AgGa3As2Se2 [P-4m2]; BLYP; average volume per atom: 26.4 Å^3/atom
Mg2SiO4 [Fd-3m], biaxially strained by -1.2% in the (001) plane; r2SCAN; lowest optical phonon frequency at Γ (imaginary shown as negative): 208.9 cm^-1; mean electronic dielectric constant ε_∞: 2.894; zero-frequency electronic refractive index (directional average): 1.701; n_e − n_o: 0.008 [expt.: unstrained Mg2SiO4 (forsterite): refractive index = 1.67 (at 589 nm, single value for birefringent crystal); unstrained Mg2SiO4 (forsterite, Pnma): size of the birefringence = 0.035 (at 589 nm)]
SnAl6ZnN8 [P-42m]; PBEsol (remark: doubtful); hole eff. mass (directional harmonic avg.): 1.089 m_0
MgSc2ZrO [P4/mmm]; r2SCAN; resistivity ρ at 300 K: 34.2 micro-ohm cm
TiAl3-type Ni3Ta, +2.4% biaxial (100) strain at constant perpendicular cell length; PET-OMat-S (machine-learned potential) (remark: without LO-TO splitting); highest phonon wavenumber at q = 0 (without LO–TO splitting): 223 cm^-1
wurtzite BN, +2.4% strain along the [11-20] axis, no transverse cell relaxation; mBJ; calculated direct gap E_g,dir: 9.304 eV [expt.: BN (hexagonal (layered), P63/mmc): smallest direct gap = 6.42 eV (film, 300 K, photocurrent excitation spectroscopy)]
ordered Sn0.25Ge0.125Si0.625 [Pm]; r2SCAN; heat of formation: 0.14 eV per atom
BaSrAl2Ga2O8 [P-3], +1% biaxial strain in the (0001) plane; r2SCAN+SOC; strain energy: 2.028 meV per atom; average of the two in-plane principal stresses (tension taken as positive): 2.295 GPa